Computed values

| Crystal | Symmetry | Case | measured | Theory | Remark | Result |
|---|---|---|---|---|---|---|
| samarium silver telluride (SmAgTe2) | Pnma | - | - | HSE | 4f levels left out | calculated Eg 0.89 eV |
| aluminum hafnium nitride (AlHf3N2) | P6_3/mmc | O in dilute solid solution | - | r²SCAN | - | heat of solution of oxygen on the nitrogen sublattice -4.59 eV; ΔH_sol(O on N site) at saturation 0.89 eV; ΔV per O-for-N substitution -0.1 Å³ |
| Ba2PF | R-3m | - | - | r2SCAN+rVV10 | - | ΔEf -2.27 eV per atom |
| aluminum iridium vanadium oxide (AlIrV2O8) | C2/m | (112) surface, on: cation | - | r2SCAN+U | - | adsorption energy E_ads of CO on a surface metal or metalloid cation -2.70 eV |
| AcSi3 | R-3m | - | - | r²SCAN | - | ΔEf -0.22 eV per atom |
| hcp Cu | - | no spin | Cu (Fm-3m): volume 11.81 Å³/atom (diffraction) | r²SCAN | - | volume per atom 11.4 Å³/atom |
| iron platinum iodide (FePt5I12) | I-4m2 | - | - | r2SCAN+rVV10 | - | bulk modulus 16 GPa |
| lithium bismuth selenide (LiBiSe2) | C2/c | - | - | r2SCAN+rVV10 | - | static relative permittivity εr screening a point charge 115.2 |